Calculated properties

Compound  Symmetry  System  Method  Remark  Highest phonon wavenumber at q = 0 (without LO–TO splitting) [cm-1]  experiment
HfSiO<sub>4</sub>  F-43m  -  PBE+D3(BJ)  without LO-TO splitting  1055  HfSiO4 (I41/amd): highest zone-centre phonon 1022 cm⁻¹ (powder, Raman spectroscopy)
MgAg<sub>4</sub>Sb<sub>2</sub>  R-3m  -  PET-MAD-S 1.6 (machine-learned potential)  without LO-TO splitting  160  -
4H-SiC  P6<sub>3</sub>mc  -1% biaxial strain in the (0001) plane  DFT-PBEsol  without LO-TO splitting  916  unstrained SiC (3-layer polytype, F-43m): highest zone-centre phonon 795 cm⁻¹ (Raman)
MoRh  R-3m  -1% biaxial strain in the (0001) plane  DFT-PBE  without LO-TO splitting  186  -
Zn<sub>5</sub>S<sub>3</sub>SeTe  R3m  -  Stillinger-Weber (force field)  without LO-TO splitting  448  -
rock salt LaP  -  -2.4% biaxial strain in the (001) plane  RPBE  without LO-TO splitting  198  -
Mg<sub>6</sub>S<sub>3</sub>SeTe<sub>2</sub>  P3m1  -  PET-OMat-S (machine-learned potential)  without LO-TO splitting  375  -
wurtzite BN  -  +2% biaxial strain in the (0001) plane  DFT-r2SCAN  without LO-TO splitting  1120  unstrained BN (hexagonal, AA' stacking, P63/mmc): highest zone-centre phonon 1366 cm⁻¹ (Raman spectroscopy)
SnSSe  P-3m1  -  PBE+D3(BJ)  without LO-TO splitting  322  -
CrGa<sub>2</sub>O<sub>4</sub>  Fd-3m  -  PET-OMat-S (machine-learned potential)  not the ground state; without LO-TO splitting  645  -
Si2GeSn  P-4m2  +1.2% biaxial strain in the (001) plane  DFT-PBE  without LO-TO splitting  360  -
Ti  P6/mmm  -0.8% biaxial strain in the (11-20) plane  DFT (LDA)  without LO-TO splitting  227  -
KO4I  I41/a  -  MACE-MPA-0 (machine-learned potential)  without LO-TO splitting  798  -
Rh<sub>2</sub>Pt  R32  -  MACE-MPA-0 (machine-learned potential)  without LO-TO splitting  195  -
NbMoGe<sub>2</sub>Si<sub>2</sub>  F222  -  PET-OMat-S (machine-learned potential)  without LO-TO splitting  350  -
HgZnS<sub>2</sub>  P6<sub>3</sub>mc  -  Stillinger-Weber (force field)  without LO-TO splitting  449  -
InAl<sub>2</sub>P<sub>3</sub>  P3m1  at 4 GPa  DFT-PBE  without LO-TO splitting  454  -
TiMoN2  P-3m1  -  PET-OMat-S (machine-learned potential)  without LO-TO splitting  562  -
In2O3  P-4m2  on the lattice of Gd2O3  DFT-PBEsol  without LO-TO splitting  538  unstrained In2O3 (cubic bixbyite, Ia-3): highest zone-centre phonon 636.2 cm⁻¹ (single crystal, 10 K, Raman spectroscopy)
Fe2Co3Ni3  P4mm  -  EAM (force field)  without LO-TO splitting  310  -
Nb<sub>2</sub>S<sub>5</sub>  I4/mmm  -  DFT-PBE  without LO-TO splitting  492  -
Al<sub>2</sub>NP  P3m1  +1.2% biaxial strain in the (0001) plane  DFT-PBEsol  without LO-TO splitting  642  -
Ba<sub>2</sub>AlSbO<sub>6</sub>  P4/mmm  -  DFT-PBEsol  without LO-TO splitting  673  -
Mg<sub>2</sub>TiGeO<sub>6</sub>  R3  -  DFT-PBE  without LO-TO splitting  679  -
InGaS<sub>2</sub>  R3m  -  PBE+D3(BJ)  without LO-TO splitting  323  -
zinc blende GaAs  F-43m  +0.8% uniaxial strain along [110]  GFN1-xTB (tight binding)  without LO-TO splitting  213  unstrained GaAs (F-43m): highest zone-centre phonon 267.5 cm⁻¹ (zone-centre TO phonon)
Au<sub>3</sub>Sb<sub>4</sub>Sn<sub>2</sub>  P-3m1  -  DFT-PBEsol  without LO-TO splitting  124  -
HfO<sub>2</sub>  Pca2<sub>1</sub>  +1% biaxial strain in the (001) plane  DFT-PBEsol  without LO-TO splitting  722  unstrained HfO2 (P21/c): highest zone-centre phonon 773 cm⁻¹ (Raman scattering)
BiInSe<sub>3</sub>  -  atomically thin sheet, +0.75% biaxial strain in its plane  DFT-PBEsol  without LO-TO splitting  193  -
Sc<sub>2</sub>S<sub>2</sub>Se  P-3m1  -  DFT (LDA)  without LO-TO splitting  381  -
FeSi-type RuSi  P213  -  SevenNet-0 (machine-learned potential)  without LO-TO splitting  304  -
BaSi  Cmcm  -  DFT-PBEsol  without LO-TO splitting  351  -